Be2SnSiP4 (#82), ε_biax = +3% in the (001) plane by M06-SX → theoretical VBM–CBM gap 1.8 eV
LiAg3I4 (#121), ε_biax = +1% in the (001) plane by HISS+SOC → theoretical VBM–CBM gap 3.2 eV
ullmannite-type IrSbS by DFT (PBEsol) → theoretical VBM–CBM gap 1.3 eV
Al2SSe2 (#44), fixed Ga2SSe2 cell by DD-RSH-CAM → theoretical VBM–CBM gap 3.8 eV
NbAl (#11), fixed VAl cell by HSE06 hybrid DFT → theoretical VBM–CBM gap 0.0 eV
Ca6ZrS8 (#225) by HISS+SOC → theoretical VBM–CBM gap 3.5 eV
MnTl12 (#204) by PBEsol+DMFT → theoretical VBM–CBM gap 0.0 eV
FrCs3Br4 (#65), biaxially strained by -2.25% in the (010) plane, cell otherwise fixed by DD-RSH-CAM → theoretical VBM–CBM gap 7.4 eV
Nb2Ta2CN3 (Pm) by DFT-LDA → theoretical VBM–CBM gap 0.0 eV
GeSi7C2 (#160), under an applied pressure of 6 GPa by DFT (PBEsol) → theoretical VBM–CBM gap 0.0 eV
RbRhF6 (#166) by PBEsol+SOC → theoretical VBM–CBM gap 0.0 eV
WMoPt2 (#25) by r2SCAN meta-GGA → theoretical VBM–CBM gap 0.0 eV
Mg2NH (#166) by HSE06 hybrid DFT → theoretical VBM–CBM gap 2.1 eV
PbGe2Si7 (#160) by DFT (PBEsol) → theoretical VBM–CBM gap 0.0 eV
Ir2In2B (C2/m) by r2SCAN meta-GGA → theoretical VBM–CBM gap 0.0 eV
Ba2SrMn2O8 (#166) by HSE06 hybrid DFT → theoretical VBM–CBM gap 3.4 eV
Sc5Nb2O12 (C2/m), -0.5% biaxial strain in the (100) plane by r²SCAN+D3(BJ) → theoretical VBM–CBM gap 0.0 eV
Ga2AlAs3 (#119), biaxially strained by +2% in the (001) plane, cell otherwise fixed by HSE06 hybrid DFT → theoretical VBM–CBM gap 1.4 eV
TaMnPt2 (Fmmm) by HSEsol → theoretical VBM–CBM gap 0.0 eV
half-Heusler ScNiSb by r²SCAN50 → theoretical VBM–CBM gap 2.0 eV [experiment: band gap 0.38 eV (Arrhenius fit of resistivity)]
W2SiGe (#47) by HSE06 hybrid DFT → theoretical VBM–CBM gap 0.0 eV
InGaPSb (#25) by SCAN0 → theoretical VBM–CBM gap 1.4 eV
BaSrO4 (#65), ε_biax = +1% in the (100) plane by HSE06 hybrid DFT → theoretical VBM–CBM gap 4.2 eV
Y2ZnIn (#225), biaxially strained by +1.5% in the (110) plane, cell otherwise fixed by DFT (PBEsol) → theoretical VBM–CBM gap 0.0 eV
Ca4CdCuO6 (C2/m) by r2SCAN meta-GGA → theoretical VBM–CBM gap 1.0 eV
Bi6S2Se2Te5 (#12) by HISS → theoretical VBM–CBM gap 1.1 eV
MgAg2SnS4 (I-42m), on the lattice of MgAg2SnSe4 by TASK → theoretical VBM–CBM gap 1.6 eV
MnPtF6 (#148), under uniaxial strain of +1% in the [11-20] direction by r2SCAN meta-GGA → theoretical VBM–CBM gap 1.5 eV
NaAgGa2Te4 (#82) by HSEsol → theoretical VBM–CBM gap 1.6 eV
LaZrNi2Ge2 (P-3m1) by HSEsol+SOC → theoretical VBM–CBM gap 0.0 eV
Cu2SnGeTe4 (I-42m) by HSE06 hybrid DFT (remark: doubtful) → theoretical VBM–CBM gap 0.3 eV
MgHg2ZnS4 (R3m) by SCAN+rVV10 → theoretical VBM–CBM gap 0.8 eV